PBE+D3(BJ) run on bismuth indium sulfide BiInS₃ in Cm finished: CBM effective mass = 0.75 m_0
PBE run on barium palladium oxide Ba₂PdO₃ in Immm, neutral oxygen vacancy (VO) (next to 2 Pd), periodic cell with 30 atoms finished: mean radial displacement of the defect's first coordination shell (positive outward) = -0.187 Å, maximum change in position of a host atom = 0.187 Å
r2SCAN run on ThPdSn intermetallic in F4̄3m, (110) surface, 7.1 Å thin film finished: specific surface energy = 1.43 J/m2
PBE run on strontium lanthanum tantalum arsenide Sr₂LaTaAs₄ in C2/m, (100) surface, 14.3 Å thin film (remark: doubtful) finished: density of states within about 0.2 eV of the Fermi energy = 0.336 states/eV per atom
MACE-MPA-0 (machine-learned potential) run on strontium titanium niobium oxide Sr₂TiNbO₆ in I4/m, neutral strontium vacancy (VSr), pure-element reservoirs, 30-atom supercell finished: ΔEf = 2.78 eV
PBE run on copper gallium telluride CuGaTe₂ in R3̄m, (112̄0) surface, 6.0 Å thin film finished: density of states within about 0.2 eV of the Fermi energy = 0.710 states/eV per atom
PBE+D3(BJ) run on thallium gallium selenide TlGaSe₂ in P6̄m2 finished: lattice constant a = 3.954 Å, lattice parameter c = 16.32 Å
HSE06@PBE run on Ge₂SiN₄ in P2₁/m, (010) surface, 4.5 Å thin film finished: CBM depth below vacuum = 5.18 eV
PBEsol run on NiCu₃ intermetallic in R3̄m, (112̄0) surface, 7.5 Å thin film finished: WF = 4.46 eV
PBEsol run on Zr2PtZn in P4mm, Al substituting for Zn, 25% Al finished: lattice constant a = 3.323 Å, lattice parameter c = 6.609 Å, average bond length at the dopant site (9 nearest neighbors) = 2.802 Å, ΔV/V (per-atom volumes) = 0.734 %
PBEsol run on NiAl₃ intermetallic in P2₁/m, (010) surface, 4.3 Å thin film finished: mean nearest-neighbour (NN) spacing = 2.481 Å, geometric slab thickness excluding atomic radii = 3.049 Å, shortest interatomic distance = 2.394 Å
PBEsol+D3(BJ) run on Mg3Zn2O5 in R-3m, Sb substituting for Mg (site 2 of 2), 1 in 12 (remark: doubtful: it includes the strain energy of another functional's geometry) finished: energy of substitution = 7.54 eV
optB88-vdW run on PdNiInSb in Pmn21, (100) surface, 7.3 Å film finished: WF = 4.46 eV
PET-OMat-S (machine-learned potential) run on SnPb₂SiCGe₃ in Amm2 finished: formation energy from the elements = 0.47 eV atom⁻¹
PBEsol run on willemite-II Si₃N₄, neutral hydrogen at an interstitial site (Hᵢ), pure-element reservoirs, 28-atom supercell finished: ΔEf = 2.94 eV
PBE+D3(BJ) run on 2H-VS₂, two-dimensional structure, 3-layer finished: mean nearest-neighbour (NN) spacing = 2.348 Å, thickness t measured between outermost atomic centres = 14.70 Å, mean interlayer d-spacing = 5.854 Å
PBEsol run on YMn₂GeC in Cmcm, (100) surface, 7.4 Å thin film (remark: doubtful) finished: highest spin magnetic moment among all atomic sites = 1.983 μ_B
r2SCAN+rVV10 run on ordered HfS₁.₇₅Se₀.₂₅ in P3m1, chlorine dopant on a sulfur site (ClS) (site 2 of 3), substituted fraction x = 1/21 (remark: doubtful: it includes the strain energy of another functional's geometry) finished: energy of substitution = 0.01 eV
PBE run on niobium vanadium nitride Nb₂VN₃ in Pmn2₁, (100) surface, 5.8 Å thin film finished: mean nearest-neighbour (NN) spacing = 2.044 Å, geometric slab thickness excluding atomic radii = 4.282 Å, shortest interatomic distance = 1.942 Å
PBEsol run on GaAl3N4 in Cm, (010) surface, 7.8 Å film finished: ionization potential = 5.75 eV
MACE-MPA-0 (machine-learned potential) run on cadmium telluride CdTe, (110) surface, 9.4 Å thin film finished: specific surface energy = 0.16 J/m2
PBEsol run on ordered Sn₀.₅Ge₀.₅ in P6₃mc finished: density of states within about 0.4 eV of the Fermi energy = 0.085 states/eV per atom, ω_max(Γ) of the simulation cell = 233.4 cm-1
r2SCAN+D3(BJ)-ATM run on LiH in Fm-3m finished: volume per atom = 7.8 Å3/atom [expt.: volume 8.45 Å³/atom (diffraction)]
PBE run on ordered In₀.₅Ga₀.₅As in Cm finished: lattice constant a = 7.310 Å, cell parameter along the b axis = 4.224 Å, lattice parameter c = 14.05 Å, ρ = 5.199 g/cm^3, mean nearest-neighbour (NN) spacing = 2.551 Å, average distance d_avg from As to the 4 nearest atoms = 2.590 Å
PBE run on Si₂CGe in P4̄m2, gallium dopant on a silicon site (GaSi), dopant: Ga, 25% finished: lattice parameter c = 5.387 Å, average bond length at the dopant site (2 nearest neighbors) = 2.187 Å, ΔV/V (per-atom volumes) = 1.906 %
AM05 run on ordered Mg₀.₅Zn₀.₅O in R3̄m, neutral magnesium-on-zinc antisite (MgZn), pure-element reservoirs, 28-atom supercell (remark: doubtful: it includes the strain energy of another functional's geometry) finished: ΔEf = -2.66 eV
RPBE run on 2H-WTe₂, two-dimensional structure, 2-layer finished: ionization potential = 4.45 eV
LDA run on ZrSSe in P3m1, two-dimensional structure, 2-layer (remark: doubtful) finished: ionization potential = 5.99 eV
PBEsol run on ordered Ba₀.₅Sr₀.₅FI, two-dimensional structure finished: mean nearest-neighbour (NN) spacing = 2.824 Å, thickness t measured between outermost atomic centres = 6.061 Å, lattice constant a = 6.113 Å, cell parameter along the b axis = 6.123 Å, average distance d_avg from Sr to the 4 nearest atoms = 2.473 Å
r2SCAN run on PbSnO2 in P21/m, sheet, 1 layer finished: ionization potential = 4.86 eV
PBE run on rock-salt HfN in Fm-3m, neutral Hf vacancy, 32-atom cell finished: density of states within about 0.4 eV of the Fermi energy = 0.293 states/eV per atom
rev-vdW-DF2 run on ordered WS₀.₂₅Se₁.₇₅ in P3m1, neutral sulfur interstitial (Sᵢ), pure-element reservoirs, 36-atom supercell finished: ΔEf = 1.29 eV